Compound	Space group	Case	Method	Result	experiment
ordered Cs0.5Rb0.5H	P4/mmm, tetragonal	-	DFT (r2SCAN)	electron effective mass m* 0.49 m0	-
ZnTe	F-43m	at 1 GPa	PBE+U	electron effective mass m* 0.10 m0	ZnTe (cubic, F-43m) at ambient pressure: electron mass = 0.122 m_e
8H-SiC	-	starting from P63mc structure 2	GFN1-xTB (tight binding)	energy per atom referenced to form 1 in space group P63mc -3.52 meV per atom	-
LiBGeSe4	I-4, tetragonal	-	PET-OMat-S+D3(BJ) (machine-learned potential)	VRH shear modulus G 16.37 GPa; VRH Young's modulus 42.60 GPa; C11 58.39 GPa; C12 12.04 GPa; C13 33.74 GPa; C33 50.55 GPa	-
cubic ZnS	-	-	AM05	V/N 19.2 Å³ per atom	volume = 19.78 Å³/atom (diffraction)
LiPt7	Fm-3m	-	DFT (PBE)	E_form -0.25 eV/atom	-
Zr	Fm-3m, cubic	-	DFT (r2SCAN)	density of states within about 0.2 eV of the Fermi energy 1.417 states/eV per atom; mean Fermi speed 4.961 10⁵ m/s; structural energy difference ΔE relative to the hcp phase 57.98 meV per atom	-
InP (indium phosphide)	-	at p = 3 GPa	PBEsol+SOC	V/N 24.4 Å³ per atom	InP (F-43m) at ambient pressure: volume = 25.03 Å³/atom (diffraction)
LiMgPdCd intermetallic	F-43m, cubic	-	PET-OMAD-S (machine-learned potential)	V/N 16.5 Å³ per atom	-
Ti2Ga intermetallic	P63/mmc, hexagonal	-	DFT (PBEsol)	room-temperature resistivity 60.6 μΩ-cm	-
bcc Cr	-	-	DFT (PBE)	density of states within about 0.4 eV of the Fermi energy 0.778 states/eV per atom	-
MgAl2O4 spinel	-	(001)-plane biaxial strain: -4.5%, cell clamped out of plane	DFT (PBEsol)	electron effective mass m* 0.41 m0	-